Crystal, Symmetry, System, Functional, Remark, Result, lab value
Sr2PbSe3, "P-3m1, #164", -, r²SCAN+rVV10, -, computed band-gap energy 2.09 eV, -
SbC2H2I3, "P4/mmm, #123", -, r²SCAN+rVV10, -, heat of formation 0.21 eV atom⁻¹, -
Sr3SnS4, Fmm2, -, HSE06 hybrid DFT, -, computed band-gap energy 2.16 eV, -
Li2CdPd2O4, "C2/m, #12", -, r2SCAN meta-GGA, -, net spin moment 0.00 μB/atom, -
KNbB2O6, "Cm, #8", -, r2SCAN meta-GGA, -, ε_inf 3.09; lowest optical phonon frequency 40 cm-1; highest phonon frequency at Γ with the non-analytical term correction 1508 cm-1; total width Δω of the hyperbolic spectral ranges 781 cm-1; lowest polar phonon frequency 40 cm-1, -
Cs2MoSe4, Pnma, -, DD-r²SCANH with spin-orbit coupling, -, computed band-gap energy 2.43 eV, -
FeSbO4, "Cmmm, #65", -, r2SCAN meta-GGA, -, conduction-band effective mass 1.28 m_0, -
BaSi2Se5, "Fd-3m, #227", -, "r²SCAN+rVV10 with independent particles and HSE06's gap, at long wavelengths", -, static birefringence Δn (IPA) 0.000, -
CsCo2S2, "I4/mmm, #139", -, r2SCAN meta-GGA, -, V/N 20.8 Å³ per atom, -
Nb2Pd5Te5, "C2, #5", -, r²SCAN+rVV10, -, heat of formation -0.36 eV atom⁻¹, -
In2IBr, "P4/mmm, #123", -, "r²SCAN+rVV10, averaged at 300 K", -, mean hole effective mass m_h* 0.26 m_0, -
rocksalt LaP, "Fm-3m, #225", -, "PBEsol, at 300 K with vibrations", -, PBEsol volume at room temperature including vibrational effects 26.95 Å³ per atom, volume 27.18 Å³/atom (diffraction)
GaBr3Cl6, R-3, -, rev-vdW-DF2, -, density ρ 3.12 g/cc; energy relative to competing phases 53 meV atom⁻¹, -
Mo5Ge3C, "P63/mcm, #193", -, "PBEsol, quasi-harmonic to first order", -, "DFT-PBEsol average linear TEC in the range 300–1000 K 7.6 10⁻⁶/K; PBEsol coefficient of linear thermal expansion (CLTE) at room temperature, averaged over the three axes 6.9 10⁻⁶/K; thermodynamic Gruneisen parameter γ_th from PBEsol at room temperature 1.73; PBEsol thermal pressure coefficient at room temperature 4.70 MPa/K", -
Ca4GeSeS4, I4, -, r2SCAN meta-GGA, -, net spin moment 0.00 μB/atom, -
Li2BeC, "P3m1, #156", -, r2SCAN meta-GGA, -, net spin moment 0.00 μB/atom, -
AuGaGeSe4, I-4, -, r²SCAN+rVV10, -, density ρ 6.37 g/cc; energy relative to competing phases 33 meV atom⁻¹; E_coh 3.46 eV atom⁻¹, -
CsAgHg3O4, "P-42m, #111", -, r2SCAN meta-GGA, -, heat of formation -0.55 eV atom⁻¹, -
CsNb2HO5, "I41md, #109", -, HSE06 hybrid DFT, -, computed band-gap energy 4.07 eV, -
ZrTa2Tc2Os, "P3m1, #156", -, r2SCAN meta-GGA, -, r2SCAN resistivity of a square wire of width 8 nm at room temperature 22.4 uOhm cm, -
WNiP2, "P63/mmc, #194", "(10-13) slab, ISPIN = 1", r2SCAN meta-GGA, -, electron work function 4.90 eV, -
greenockite (CdS), -, -, HSE06 hybrid DFT, -, computed band-gap energy 2.19 eV, band gap 2.42 eV
CaAlTaO5, "C2/c, #15", -, HSE06 hybrid DFT, -, computed band-gap energy 5.61 eV, -
RbK2TbCl6, R3, -, r2SCAN meta-GGA, -, density ρ 2.65 g/cc; energy relative to competing phases 19 meV atom⁻¹, -
YSb, "P63/mmc, #194", -, "a learned potential, which relaxed it where DFT didn't", -, MLFF-relaxed volume 29.46 Å³ per atom; formation energy after relaxation with a machine-learned potential only -1.312 eV atom⁻¹; energy relative to competing phases after MLIP-only relaxation 37 meV atom⁻¹, -
La2GeI2, "P-3m1, #164", -, r2SCAN meta-GGA, -, ε_inf 10.47, -
NiAs-type PtSb, P63/mmc, -, r2SCAN meta-GGA, -, r2SCAN resistivity of a square wire of width 8 nm at room temperature 32.3 uOhm cm, -
LuMgInGa, Pmmm, -, DFT (PBEsol), -, net spin moment 0.00 μB/atom, -
CaAl2Te4, I422, -, r²SCAN+rVV10, -, computed smallest valence-to-conduction band separation at the same k-point 1.82 eV, -
LiGe2N3, "Imm2, #44", -, HSE06 hybrid DFT, -, computed band-gap energy 3.21 eV, LiGe2N3 (Cmc21): band gap 4.16 eV
UB2, P6/mmm, -, r2SCAN meta-GGA, the magnetic order is undecided, highest magnetic moment on any atom 1.02 Bohr magnetons; saturation magnetisation μ_0M_s 0.42 T; spin polarization ratio at the Fermi energy (absolute value) 20 %; energy of the lowest non-ferromagnetic order relative to the ferromagnetic state 2 meV per magnetic atom, -
NbB12, "Fm-3m, #225", -, r2SCAN meta-GGA, -, net spin moment 0.00 μB/atom, -